Computed values

Within r2SCAN, ZrPd5Ag2 (No. 139) is found to have a cell parameter a of 4.067 Å, a lattice parameter c of 15.53 Å, a theoretical density of 10.85 g/cm³, an average nearest-neighbor distance of 2.794 Å and a closest atom–atom distance of 2.783 Å.
Within r2SCAN, a neutral missing Ta atom in Zr4TaN4 (No. 87) (supercell size: 36 atoms) is found to have a mean radial shift ⟨Δr⟩ of the defect's first neighbours (negative if inward) of 0.098 Å and a largest atomic shift in the host crystal of 0.098 Å.
the Fr2Te3(110) surface (No. 36) (slab thickness = 13.9 Å) was studied in r2SCAN+D4, where its E_vac − E_CBM equals 3.00 eV.
the BaSrPdGa(11-20) surface (No. 160) (slab thickness = 6.7 Å) was studied in MVS, where its workfunction equals 2.53 eV.
A Ta dopant on a Mo site in H2MoO3Cl2 (No. 31) (substituted fraction x = 1/4) was studied in HSE06, where its computed HOMO-LUMO energy gap ΔEHL equals 1.904 eV, its cell spin magnetic moment equals 1 μ_B and its largest atomic spin magnetic moment equals 0.686 μ_B.
Within LDA, the (100) surface of Sn2Ge3C (Imm2) (5.8 Å film) is found to have a workfunction of 4.64 eV.
A Cd dopant on a Sb site (5-fold site) in Sr2Ir4SnSb3 (No. 21) (substituted fraction x = 1/9) was studied in r2SCAN+D3(BJ), where its DOS near EF (about ±0.4 eV) equals 0.501 states/eV per atom.
the LaYAg2(110) surface (No. 225) (slab thickness = 5.2 Å) was studied in SOGGA, where its computed bandgap energy equals 0.00 eV.
Within PBEsol, CsRbZn2P2 (P-3m1) is found to have a formation enthalpy of -0.42 eV atom⁻¹.
Within r2SCAN+rVV10, TaNb2Mo7W (No. 8) (remark: doubtful: it includes the strain energy of another functional's geometry) is found to have a mixing energy relative to TaNb2W8 and TaNb2Mo8 in the C2/m structure of -0.680 meV per atom.
A neutral Cl interstitial in LiZnCl3 (No. 12) (supercell size: 30 atoms) was studied in r2SCAN+D4, where its computed width of the largest electronic gap close to EF equals 3.634 eV and its computed HOMO-LUMO energy gap ΔEHL equals 0.943 eV.
A Ba dopant on a Cs site in CsAlTe3 (No. 14) (substituted fraction x = 1/8) was studied in r2SCAN, where its computed width of the largest electronic gap close to EF equals 0.859 eV and its computed HOMO-LUMO energy gap ΔEHL equals 0.859 eV.
the VRuGa(110) surface (No. 107) (slab thickness = 10.6 Å) was studied in HSE06 (remark: doubtful: it includes the strain energy of another functional's geometry), where its γ_surf equals 1.81 J m-2.
A Pt dopant on a Co site in CoNi3Cu4 (No. 115) (substituted fraction x = 1/4) was studied in BEEF-vdW (remark: doubtful: it includes the strain energy of another functional's geometry), where its substitutional energy equals -0.62 eV.
the Rh2Pd(0001) surface (No. 164) (slab thickness = 13.2 Å) was studied in r2SCAN+SOC, where its workfunction equals 5.27 eV.
Within vdW-DF2, the Zr4C2SbS(11-20) surface (No. 187) (slab thickness = 8.5 Å) is found to have a workfunction of 3.49 eV.
Within HSE06, Cr3Ta2NbC6 (No. 156) is found to have a largest atomic spin magnetic moment of 2.333 μ_B.
the Ti2GaGe3(010) surface (No. 38) (slab thickness = 10.9 Å) was studied in r2SCAN, where its workfunction equals 4.63 eV.
Experiment gives ErCrO3 (Pnma) a volume of 10.83 Å³/atom (diffraction). Within MACE-MPA-0 (machine-learned potential), ErCrO3 (No. 62) is found to have a volume per atom of 11.2 Å³/atom.
Within PBEsol+DMFT, Se substituting for S (site 2 of 2) in MnCr2GeS6 (R3) (1 in 18) is found to have a maximum long-time d-shell magnetic moment in the paramagnetic phase of 2.930 μ_B and a largest instantaneous d-shell magnetic moment of 3.204 μ_B.
Within AM05, ScUCo3Ge (No. 186) is found to have a formation enthalpy of -0.41 eV atom⁻¹.
Within r2SCAN+SOC, Ta substituting for Zr in Zr2Pd9Ga (P4/mmm) (1 in 4) is found to have a DOS near EF (about ±0.4 eV) of 0.161 states/eV per atom.
A Br dopant on an I site (next to 1 Bi, 4 I, 4 O and 4 Y) in a sheet of YBiO2I2 (substituted fraction x = 1/8) was studied in PBEsol, where its substitutional energy equals -0.47 eV.
Within WC, the TiMo(010) surface (No. 59) (slab thickness = 7.9 Å) is found to have a DOS near EF (about ±0.2 eV) of 1.113 states/eV per atom.
A Ge dopant on a Ga site in TlGaO2 (No. 12) (substituted fraction x = 1/6) was studied in r2SCAN (remark: doubtful), where its lattice parameter c equals 8.362 Å and its relative variation of the volume per atom equals -4.378 %.
A neutral missing Sc atom (site 2 of 2) in Sc2GaAl2N5 (No. 160) (supercell size: 40 atoms) was studied in r2SCAN, where its mean radial shift ⟨Δr⟩ of the defect's first neighbours (negative if inward) equals 0.079 Å and its largest atomic shift in the host crystal equals 0.088 Å.
The (111) surface of RhNi3 (Pm-3m) (4.1 Å film) was studied in PBEsol+DMFT, where its maximum long-time d-shell magnetic moment in the paramagnetic phase equals 0.419 μ_B, its largest instantaneous d-shell magnetic moment equals 1.232 μ_B and its quasiparticle mass enhancement equals 2.230.
Within r2SCAN, a neutral missing Y atom (13-fold site) in Y8Ru (No. 189) (supercell size: 27 atoms) is found to have a DOS near EF (about ±0.4 eV) of 1.270 states/eV per atom.
A freestanding sheet of CrSb3S8 (No. 166) (1 layer thick) was studied in r2SCAN+rVV10, where its magnetic moment equals 0.16 μB/atom.
Within PBEsol, the CrRh(100) surface (No. 65) (slab thickness = 5.7 Å) is found to have a γ_surf of 3.02 J m-2.
YInN2 (No. 47) was studied in HSE06, where its effective mass of electrons equals 0.19 mₑ.
Within HSE06, a (11-20) slab of MoRuGe (around 8 Å in thickness, indices relative to the ordered structure's axes, outermost Ru exchanged for Pd) is found to have a DOS near EF (about ±0.2 eV) of 0.546 states/eV per atom.